Computed values

tetragonal Ru2Sr3Se7 (I4/mmm) / MACE-MPA-0 (machine-learned potential) (remark: doubtful: it relaxed to a cell whose proportions differ from the given one's by over 8%) / formation energy: -0.94 eV/atom
rhombohedral AgPO3 (silver metaphosphate) (R-3) / r²SCAN / density: 5.894 g/cm³ / mean distance to the nearest neighbour: 1.834 Å / lattice constant a: 4.570 Å / lattice constant c: 17.46 Å / mean distance from the P site to its 3 nearest neighbours: 1.704 Å
cubic TiY3O (Pm-3m), at the lattice parameters of Y3ZrO / SevenNet-l3i5 (machine-learned potential) / shear modulus (Hill average): 25.34 GPa / Young's modulus (Hill average): 67.71 GPa / elastic constant C11: 102.6 GPa / elastic constant C12: 51.86 GPa / elastic constant C44: 25.31 GPa / Poisson's ratio (Hill average): 0.336
cubic V (vanadium) (Im-3m), uniaxially strained by +0.75% along [111] / HSE06 / volume: 13.0 Å³/atom; vs experimental value: unstrained V (Im-3m): volume 13.85 Å³/atom (300 K, diffraction)
tetragonal MnLaSi (P4/nmm) / PBEsol / net magnetic moment: 0.59 μB/atom; vs experimental value: saturation moment per atom 0.08 μB (PbFCl type)
rhombohedral MgHgS2 (R3m) / PBEsol / elastic Debye temperature: 211.4 K
cubic GaMn2Re (Fm-3m) / MACE-MPA-0 (machine-learned potential) / shear modulus (Hill average): 65.04 GPa / Young's modulus (Hill average): 177.1 GPa / elastic constant C11: 236.8 GPa / elastic constant C12: 201.9 GPa / elastic constant C44: 143.7 GPa / Poisson's ratio (Hill average): 0.362
monoclinic La6Sb3PSe2 (C2/m) / PBEsol / formation energy: -1.57 eV/atom
Sc2CrCo3 (R-3m) / SevenNet-l3i5 (machine-learned potential) / bulk modulus: 137 GPa
monoclinic NiRu4Si5 (C2/m) / PBEsol / lowest optical phonon at the zone centre (negative if imaginary): 84.65 cm⁻¹
tetragonal Ru2V2Ti2ScZr (P-4m2) / r2SCAN+D3(BJ) / volume: 16.2 Å³/atom
orthorhombic CoFe3 (Cmmm) / PBEsol / net magnetic moment: 2.22 μB/atom; vs experimental value: CoFe3 (phase not stated): saturation moment per atom 2.5 μB (approximate peak value of Fe-Co alloys near this composition)
ZrTi5S8 (Cmmm), +3% uniaxial strain along [001] / PBEsol (remark: doubtful) / energy relative to the unstrained cell: 6.253 meV/atom
K2NiF4-type distrontium ruthenate, pressure: 5 GPa / PBEsol+DMFT / largest lasting moment of a d shell in the paramagnet: 0.761 μB / largest instantaneous moment of a d shell: 1.706 μB / mass enhancement of the quasiparticles: 1.824
monoclinic GaInBa2O5 (Cm) / mBJ / hole mass (harmonic mean over directions): 3.829 m_e
TaNb2WSe8 (Imm2) / r2SCAN+rVV10 / density of states within about 0.4 eV of the Fermi level: 0.567 states/eV per atom